Q: What does PBEsol give for AsBiInSb (R3m)?
A: The cell parameter a is 4.122 angstrom and the c lattice constant is 21.92 angstrom.

Task: estimate the PBEsol result for Ge substituting for In (next to 1 As and 3 P) in CuPt-ordered In2PAs (R3m) (1 in 14).
Answer: cell parameter a 4.220 angstrom, c lattice constant 20.73 angstrom, avg. dopant–NN distance (4 neighbors) 2.451 angstrom and relative change in mean atomic volume -0.633 %

Q: What does PBE give for a (11$\bar{2}$0)-oriented surface of NbP (niobium phosphide) (P$\bar{6}$m2) (8.3 Å thin film)?
A: The γ$_{surf}$ is 2.32 J/m2.

Task: estimate the LDA result for cubic rubidium hexaiodoplatinate.
Answer: volume per atom 35.6 Å³ per atom
Measurements on it find a volume of 39.20 Å³/atom (diffraction).

Task: estimate the PBEsol result for the (11-20) surface of In3GaAlP5 (R3m) (8.1 Å film).
Answer: electron affinity (EA) 4.09 eV

Task: estimate the PBE+D3(BJ)+U result for CdS$_{2}$Se$_{2}$Zn$_{3}$ (Fmm2).
Answer: average electron effective mass 0.13 m₀

Task: estimate the HSE06@PBE result for the (010) surface of GeSiN2O (Cc) (5.7 Å film).
Answer: electron affinity (EA) 3.97 eV

Task: estimate the PBE+D3(BJ) result for AsBi$_{2}$I$_{4}$S$_{4}$Sb (Pm).
Answer: calculated bandgap 1.32 eV

Task: estimate the MS2 result for a slab model of the (100) surface of Si$_{2}$TiZr (thickness: approx. 8 Å, indexing: ordered cell, substitution: Hf for outermost Ti).
Answer: work function φ 3.51 eV

Task: estimate the PBEsol result for the (110) surface of TaTiSi4 (F222) (8.3 Å film).
Answer: γ$_{surf}$ 2.69 J/m2

Task: estimate the PBE result for InPb3Al8 (P-3m1).
Answer: density ρ 5.898 g/cc, average nearest-neighbor distance ⟨d$_{NN}$⟩ 2.943 angstrom, cell parameter a 6.471 angstrom, c lattice constant 7.393 angstrom, average distance from In to its 12 nearest neighbors 3.210 angstrom and average distance from Pb to its 12 nearest neighbors 3.250 angstrom

Q: What does PBEsol give for B$_{3}$Ca$_{3}$LiMgN$_{6}$ (R$\bar{3}$m)?
A: The hole effective mass m$_{h}$* harmonically averaged over directions is 0.778 m₀, the arithmetic mean of the Voigt and Reuss shear moduli is 49.47 GPa, the VRH Young's modulus is 126.4 GPa, the maximum zone-centre vibrational frequency of the computational cell is 1762 cm^-1, the VRH Poisson's ratio is 0.278 and the polycrystalline longitudinal sound velocity is 7.725 km/s.

Q: What does PBEsol give for a neutral Ta-site vacancy in ScTaO$_{4}$ (scandium tantalate) (Pc) (24-site supercell)?
A: The mean radial shift ⟨Δr⟩ of the defect's first neighbours (negative if inward) is -0.034 angstrom and the largest displacement magnitude among host-lattice atoms is 1.030 angstrom.

Task: estimate the PBEsol result for wolframite-type scandium niobate.
Answer: calculated bandgap 3.55 eV
Measurements on ScNbO4 (P2/c) find a band gap of 4.8 eV (monoclinic wolframite-type, powder, UV-vis diffuse reflectance).

Task: estimate the r2SCAN result for V substituting for Ta in HfTaNbC3 (P3m1) (1 in 4).
Answer: cell parameter a 3.188 angstrom, c lattice constant 7.786 angstrom, avg. dopant–NN distance (6 neighbors) 2.208 angstrom and relative change in mean atomic volume -1.300 %

Q: What does PBE give for tetragonal strontium titanate?
A: The ΔH$_{f}$ is -3.15 eV per atom.
In the lab, SrTiO3 (Pm-3m) shows a formation enthalpy of -1671 kJ/mol (298 K, Kubaschewski's thermochemical tables).

Task: estimate the PBEsol result for a (001)-oriented surface of HfTiO$_{4}$ (hafnium titanate) (P2/c) (7.6 Å thin film).
Answer: electron affinity (EA) 3.72 eV

Task: estimate the BLYP result for a (110)-oriented surface of 3C-aluminum nitride (15.5 Å thin film).
Answer: valence band maximum below the vacuum level 5.28 eV
Experimentally, AlN (P63mc) has an ionisation energy of 9.5 eV (air-exposed epitaxial film, unchanged after sputter and anneal, synchrotron ARUPS).

Q: What does HSE06@PBE give for a (11$\bar{2}$0)-oriented surface of ZnSiN$_{2}$ (zinc silicon nitride) (R3m) (4.5 Å thin film)?
A: The electron affinity (EA) is 4.15 eV.

Task: estimate the Stillinger-Weber (force field) result for Cd$_{2}$Se$_{3}$TeZn$_{2}$ (R3m) (remark: doubtful: the cell and its end members may not have kept one structure).
Answer: energy of mixing ΔE$_{mix}$ (reference states: CdZnSe$_{2}$ and CdZnTe$_{2}$, both in space group R3m) -3.749 meV per atom

Task: estimate the PET-MAD-S 1.6 (machine-learned potential) result for AuBi$_{2}$Pt$_{3}$Sn$_{2}$ (P3m1).
Answer: arithmetic mean of the Voigt and Reuss shear moduli 28.69 GPa, VRH Young's modulus 78.25 GPa and maximum zone-centre vibrational frequency of the computational cell 168.8 cm^-1

Q: What does PBE give for the (110) surface of cubic BaCl2 (Fm-3m) (10.3 Å film)?
A: The electron affinity (EA) is 1.45 eV.

Q: What does PBE+D3(BJ) give for Nb incorporated on the W sublattice (site 1 of 2) in MoS$_{3}$SeW (P3m1) (x_Nb = 25%) (remark: doubtful: the moment doesn't fit the electron count, so bands are partly filled on this k-mesh)?
A: The total magnetization of the cell is 0.567 μ_B and the maximum local spin moment is 0.300 μ_B.

Q: What does PBEsol give for C$_{3}$Si$_{2}$ (C2/m)?
A: The cell parameter a is 15.55 angstrom, the lattice parameter b is 3.001 angstrom, the c lattice constant is 4.396 angstrom, the density ρ is 3.110 g/cc, the average nearest-neighbor distance ⟨d$_{NN}$⟩ is 1.721 angstrom and the cell angle beta (conventional cell) is 106.4 degrees.

Task: estimate the optB88-vdW result for a two-dimensional (2D) nanosheet of Janus SSeSn (1 ML) (remark: doubtful).
Answer: valence band maximum below the vacuum level 6.54 eV

Task: estimate the MACE-MPA-0 (machine-learned potential) result for AlMg (R$\bar{3}$m).
Answer: volume per atom 19.6 Å³ per atom

Task: estimate the PBE result for a slab model of the (110) surface of InAs (indium arsenide) (roughly 11 Å in thickness, outermost As sites occupied by Sb).
Answer: electron affinity (EA) 4.00 eV

Q: What does HSE06 give for a (11$\bar{2}$0)-oriented surface of Al$_{3}$AsBiSb (P3m1) (4.3 Å thin film)?
A: The calculated lowest direct band-gap energy E$_{dir}$ is 2.300 eV.

Q: What does MEAM (force field) give for a (100)-oriented surface of D022 titanium trialuminide (5.8 Å thin film)?
A: The γ$_{surf}$ is 1.50 J/m2.

Q: What does ADP (force field) give for a (0001)-oriented surface of alpha-zirconium (12.8 Å thin film)?
A: The γ$_{surf}$ is 0.90 J/m2.
Experiment gives Zr (α (hcp), P63/mmc) a mean surface energy of 1.9 J/m².

Q: What does PBE+D3(BJ) give for P incorporated on the Te sublattice (next to 3 In) in GaInSeTe (P3m1) (x_P = 25%)?
A: The cell parameter a is 4.018 angstrom, the c lattice constant is 16.38 angstrom, the avg. dopant–NN distance (3 neighbors) is 2.507 angstrom and the relative change in mean atomic volume is -3.692 %.

Q: What does MACE-MPA-0 (machine-learned potential) give for Ca$_{4}$O$_{8}$PbSn (P2/m)?
A: The volume per atom is 13.9 Å³ per atom.